First-principles data

At the r2SCAN level, ZnBe$_2$S$_3$ (space group No. 36) (temperature: 300) shows a κ$_{ph}$ ∥ c (300 K, BTE, r2SCAN) of 26.89 W/m-K.
According to HSE06, on the structure from r²SCAN, of the electrons alone, at long wavelengths, SrGd2O4 (space group Pnma) has a HSE06 birefringence of 0.054 and a HSE06 refractive index of 1.964.
At the r²SCAN+rVV10 level, Sr$_4$Sb$_2$Se (space group No. 122) shows a formation energy from the elements of -1.57 eV/atom.
At the HSE06, of the electrons alone, at long wavelengths level, BaSr$_2$V$_2$O$_8$ (space group No. 166) shows a refractive index of 1.864 and a double refraction of 0.003.
According to r2SCAN, SrZnSbH (space group No. 166) has a volumetric mass density of 4.85 g/cc, an energy relative to competing phases of 159 meV atom⁻¹ and a cohesive energy E$_c$ of 2.63 eV/atom.
According to r2SCAN, Zn$_2$OSe (space group No. 122) has a net spin moment of 0.00 μB per atom.
At the MPB, on r²SCAN with the gap of HSE06 level, YAlTeO$_6$ (space group No. 163) shows a min. wavelength for anomalous dispersion (negative β$_2$) in a waveguide of 570 nm.
According to HSE06, CdBeSe$_2$ (space group No. 122) has a volume per atom of 22.2 Å3/atom.
According to r2SCAN, Li4RhH4 (space group I4/m) has an energy relative to competing phases of -14 meV atom⁻¹ and a density of states at the Fermi energy of 0.13 per eV per atom.
At the r2SCAN level, LaBi3Ge3Se9S3 (space group R3c) shows a volumetric mass density of 5.98 g/cc, an energy relative to competing phases of 48 meV atom⁻¹ and a cohesive energy E$_c$ of 3.47 eV/atom.
At the HSE06 level, Pb$_4$HfS$_6$ (space group No. 167) shows a calculated bandgap of 1.53 eV.
According to r²SCAN, harmonic, zinc-blende BP has a min ω$_{opt}$(Γ) (r2SCAN, < 0 if imaginary) of 818 cm^-1, a highest optical phonon frequency at the Gamma point calculated with r2SCAN without LO/TO splitting of 818 cm^-1, a lowest wavenumber of the cell-doubling phonons calculated with r2SCAN (negative if imaginary) of 233 cm^-1, a r2SCAN imaginary soft-mode frequency (most negative value, 0 if none) of 0 cm^-1, an ω$_{max}$ (r2SCAN) of 822 cm^-1 and an average phonon frequency (r2SCAN) of 551 cm^-1. In the lab, it shows a highest zone-centre phonon of 794 cm⁻¹ (zinc blende, 300 K, Raman scattering).
According to r2SCAN, fluorite TiO2 (space group Fm-3m) has a volume per atom of 9.2 Å3/atom. As measured, TiO2 (P42/mnm) has a volume of 10.39 Å³/atom (diffraction).
According to a search for other structures (r²SCAN+U, from learned potentials' guesses), Rh$_2$WO$_6$ (space group No. 136) has an energy above this phase of the most stable alternative polymorph from a structure search of 24 meV atom⁻¹.
According to r2SCAN, Cs$_2$RbCa$_2$Mo$_2$O$_8$(AsO$_4$) (space group No. 15) has a net spin moment of 0.00 μB per atom.
At the Boltzmann equation in PET-MAD, on a structure that the potential relaxed and DFT didn't level, TiGeO$_4$ (space group No. 65) (temperature: 300) shows a relative coherence contribution to the lattice thermal conductivity at 300 K (BTE, machine-learned potential) of 2.73 %, a four-phonon scattering fraction for heat-carrying phonons at 300 K (BTE, MLIP) of 7.2 %, a mean free path above which phonons carry half of the heat at 300 K (Boltzmann transport, machine-learned potential) of 23.0 nm, an a-axis lattice thermal conductivity at 300 K (BTE, machine-learned potential) of 14.53 W/m-K, a BTE-calculated LTC along the b axis at 300 K using a machine-learning force field (MLFF) of 16.78 W/m-K and a phonon thermal conductivity along the c axis at 300 K from the BTE with an ML potential of 25.36 W/m-K.